Calculated properties

In the lab, NaO (P-62m) at ambient pressure shows a volume of 12.48 Å³/atom (diffraction). DFT (PBEsol) gives NaO (#194) (under an applied pressure of 4.5 GPa) an average volume per atom of 11.4 Å³ per atom. r2SCAN meta-GGA predicts that Ta$_3$Pt (#223) has a density of electronic states g(E) within roughly 0.2 eV on either side of the Fermi level of 1.173 states/eV per atom, a G$_{VRH}$ of 109.2 GPa, an aggregate Young's modulus Y (VRH) of 284.5 GPa, a single-crystal elastic constant C11 of 464.9 GPa, a single-crystal elastic constant C12 of 129.0 GPa and a single-crystal elastic constant C44 of 81.23 GPa. MACE-MPA-0 (machine-learned potential) predicts that TiHf (#123) has an enthalpy of formation of 0.12 eV atom⁻¹. DFT (PBEsol) gives PtNiCoAl$_3$ (#99) a lowest zone-centre optic mode frequency (negative when imaginary) of 82.67 1/cm. HSE06 hybrid DFT predicts that W$_2$N (#194) (biaxially strained by +4.5% in the (10$\bar{1}$0) plane, cell otherwise fixed) has a theoretical energy gap of 0.00 eV. DFT (PBEsol) predicts that BeCd$_3$Se$_2$Te$_2$ (#42) has a CBM effective mass of 0.10 m_0. DFT (PBEsol) gives ScTaAl$_4$ (#216) a ν$_{VRH}$ of 0.186, an aggregate compressional wave velocity V$_P$ of 6.723 km/s, a shear sound speed (polycrystalline) of 4.175 km/s and a θ$_D$ from elastic constants of 539.4 K. PBEsol+D3(BJ) gives LiBaInBi$_2$ (#119) a theoretical energy gap of 0.00 eV. TM gives AuAsS (#8) (remark: doubtful) a density of electronic states g(E) within roughly 0.2 eV on either side of the Fermi level of 0.411 states/eV per atom. DFT (PBEsol) predicts that YAlO$_3$ (#167) (biaxially strained by +2.4% in the (0001) plane, cell otherwise fixed) has a total energy per atom referenced to zero strain of 18.11 meV atom⁻¹ and a ⟨σ$_∥$⟩ (tension positive) of 11.86 GPa. DFT (PBEsol) gives Sr$_5$CaAg$_4$Li$_2$ (#12) a density of electronic states g(E) within roughly 0.4 eV on either side of the Fermi level of 0.769 states/eV per atom, a G$_{VRH}$ of 12.17 GPa, an aggregate Young's modulus Y (VRH) of 31.57 GPa, a ν$_{VRH}$ of 0.296, an aggregate compressional wave velocity V$_P$ of 3.106 km/s and a shear sound speed (polycrystalline) of 1.671 km/s. sX-LDA predicts that K$_2$Pt$_3$Te$_4$ (#69) has a theoretical energy gap of 0.95 eV.